At the HSE06 level, Sc$_{6}$TeO$_{12}$ in R$\bar{3}$ (at 8 GPa) shows a calculated smallest direct gap of 5.772 eV and a median energy of the optical transitions of 10.69 eV.

At the PBEsol level, ilmenite ZnSnO$_{3}$ shows a calculated smallest direct gap of 1.464 eV. Experimentally, it has a band gap of 3.7 eV (powder, optical absorption).

According to HSE06, Cu2GaAlS4 in I-4 (+3% uniaxial strain along [110]) has a calculated smallest direct gap of 2.588 eV, a hole mass (harmonic mean over directions) of 0.671 m_e, an energy relative to the unstrained cell of 4.757 meV/atom and a uniaxial stress, positive in tension of 2.897 GPa.

At the PBEsol+D3(BJ) level, beta-InSe (+3.38% shear strain between [11-20] and [1-100]) shows a calculated smallest direct gap of 0.388 eV. Experimentally, unstrained InSe (P63/mmc) has a band gap of 1.34 eV (single crystal, 17 K, optical absorption edge).

According to PBEsol, K$_{3}$Ag$_{3}$As$_{2}$ in R$\bar{3}$m has a calculated smallest direct gap of 1.053 eV.

According to r2SCAN, Ba2SrTi3O9 in Cm (+1.5% shear strain between [001] and [100]) has a calculated smallest direct gap of 2.755 eV.

According to HSE06, Ba$_{2}$MgSeO$_{6}$ in Fm$\bar{3}$m (-1.2% biaxial strain in the (001) plane) has a calculated smallest direct gap of 2.625 eV and a median energy of the optical transitions of 11.44 eV.

According to LDA, NaCdI$_{3}$ in R$\bar{3}$ (-2% biaxial strain in the (0001) plane) has a calculated smallest direct gap of 2.145 eV.

According to GW (G0W0@r2SCAN), ordered Pb$_{2}$CdTe$_{0.5}$S$_{0.5}$Se$_{2}$ in C2 (+1.6% biaxial strain in the (100) plane) has a calculated smallest direct gap of 1.137 eV.

At the HSE06 level, AgTaO3 in C2/m (at 3 GPa) shows a calculated smallest direct gap of 3.603 eV.

According to HSE06@PBE, BeZnTe$_{2}$ in P$\bar{4}$m2 (+1.5% biaxial strain in the (001) plane) has a calculated smallest direct gap of 2.728 eV.

According to r2SCAN, Ga4B3As7 in R3 has a calculated smallest direct gap of 2.056 eV.

At the HSE06 level, CO$_{2}$ in C222$_{1}$ shows a calculated smallest direct gap of 9.268 eV.

According to HSE06, K2Li4SbAs in Pmm2 (+0.75% biaxial strain in the (001) plane) has a calculated smallest direct gap of 1.315 eV, an energy relative to the unstrained cell of 0.399 meV/atom and a mean in-plane stress, positive in tension of 0.364 GPa.

According to HSE06+D3(BJ), CAl$_{4}$I$_{6}$O in R3m has a calculated smallest direct gap of 2.504 eV.

At the HSE06 level, Ag$_{3}$PS$_{4}$ in I$\bar{4}$2m shows a calculated smallest direct gap of 2.561 eV. Experimentally, Ag3PS4 (Pmn21) has a band gap of 2.43 eV (powder, diffuse reflectance).

According to B3PW91, K$_{2}$HfHF$_{5}$ in Amm2 (at 8 GPa) has a calculated smallest direct gap of 7.450 eV and a median energy of the optical transitions of 14.69 eV.

According to r2SCAN, LaTiNO2 in I212121 (+3% biaxial strain in the (001) plane, other dimensions held) has a calculated smallest direct gap of 1.666 eV.

At the HSE06 level, Cd3Hg5Te8 in R3m shows a calculated smallest direct gap of 0.317 eV.

According to HSE06, ordered Cd$_{0.5}$Zn$_{0.5}$Se$_{0.5}$Te$_{0.5}$ in R3m has a calculated smallest direct gap of 0.839 eV.

At the HSE06@PBE level, MgCdSe2 in P3m1 shows a calculated smallest direct gap of 2.201 eV.

According to mBEEF, BaLa$_{2}$Nb$_{2}$O$_{9}$ in I4/mmm has a calculated smallest direct gap of 2.304 eV.

At the HSE06 level, LiNbO3-type ZnGeO3 in R3c (-2.4% biaxial strain in the (11-20) plane, other dimensions held) shows a calculated smallest direct gap of 4.225 eV and a median energy of the optical transitions of 12.70 eV.

At the LC-ωPBE+SOC level, Pb$_{4}$SnSe$_{2}$Te$_{3}$ in I4mm shows a calculated smallest direct gap of 2.377 eV.